GFN1-xTB (tight binding) gives ordered Ta0.5Nb0.5WSe4 (space group Pmm2) (-1.6% equibiaxial strain in (010)) a cell volume per atom of 17.9 Å3/atom.
PBE gives ordered In0.5Ga0.5Se0.5Te0.5 (space group Fmmm) (+1.5% equibiaxial strain in (001)) a cell volume per atom of 29.8 Å3/atom.
PBEsol gives ordered InSb0.5As0.5 (space group P-4m2) (+2% equibiaxial strain in (001)) a cell volume per atom of 31.6 Å3/atom.
PET-MAD-S 1.6+D3(BJ) (machine-learned potential) gives copper(I) bromide (space group P63/mmc) a cell volume per atom of 21.3 Å3/atom. When CuBr (F-43m) is measured, the volume is 23.03 Å³/atom (diffraction).
PBEsol gives rhodochrosite (manganese carbonate) a cell volume per atom of 10.0 Å3/atom. As measured, it has a volume of 10.29 Å³/atom (295 K, diffraction).
PBEsol gives rhombohedral BiAlO3 (space group R3c) (+2% equibiaxial strain in (0001)) a cell volume per atom of 11.3 Å3/atom.
SevenNet-l3i5 (machine-learned potential) gives HfMo2N3 (space group P-3m1) a cell volume per atom of 10.9 Å3/atom.
revPBE+D3(BJ) gives ordered CsO3I0.5Br0.5 (space group Cm) (-3% equibiaxial strain in (001)) a cell volume per atom of 19.9 Å3/atom.
r2SCAN gives Na2CoSnO4 (space group C2/m) a cell volume per atom of 11.3 Å3/atom.
PBE gives germanium disulfide-II a cell volume per atom of 25.6 Å3/atom. When it is measured, the volume is 22.88 Å³/atom (diffraction).
PET-OMAD-S+D3(BJ) (machine-learned potential) gives RbBaI3 (space group Pnma) a cell volume per atom of 41.4 Å3/atom.
PET-MAD-S 1.6 (machine-learned potential) gives barium peroxide (space group Pnma) a cell volume per atom of 16.6 Å3/atom. Experimentally, BaO2 (I4/mmm) has a volume of 16.52 Å³/atom (diffraction).
LDA predicts that FeNiBP (space group Pm) has a cell volume per atom of 9.3 Å3/atom.
PBEsol predicts that Sn2CSi5 (space group P-42m) has a cell volume per atom of 20.0 Å3/atom.
PET-OMAD-S+D3(BJ) (machine-learned potential) predicts that Al3B3N4As2 (space group P3m1) (at 1.5 GPa) has a cell volume per atom of 11.2 Å3/atom.
PBE gives ordered Mg0.5Zn0.5O (space group P3m1) a cell volume per atom of 12.3 Å3/atom.
PBEsol gives GaSc2N3 (space group P3m1) a cell volume per atom of 13.2 Å3/atom.
PBEsol predicts that MoWO5 (space group Amm2) has a cell volume per atom of 13.1 Å3/atom.
GFN1-xTB (tight binding) predicts that GaAlP2 (space group R3m) has a cell volume per atom of 21.9 Å3/atom.
PET-OMat-S (machine-learned potential) gives NbHf3O8 (space group P2/m) a cell volume per atom of 12.6 Å3/atom.
PBE predicts that ordered In0.5Al0.5As0.5Sb0.5 (space group Pmm2) has a cell volume per atom of 29.9 Å3/atom.
SevenNet-0 (machine-learned potential) predicts that cubic perovskite PZO (Pm-3m starting model) has a cell volume per atom of 14.9 Å3/atom. When PbZrO3 (Pbam) is measured, the volume is 14.25 Å³/atom (300 K, diffraction).
LDA predicts that PdSi (space group Pm-3m) has a cell volume per atom of 13.6 Å3/atom. Measurements on PdSi (Pnma) find a volume of 14.65 Å³/atom (diffraction).
r2SCAN gives BaAl2 (space group Fd-3m) a cell volume per atom of 25.7 Å3/atom.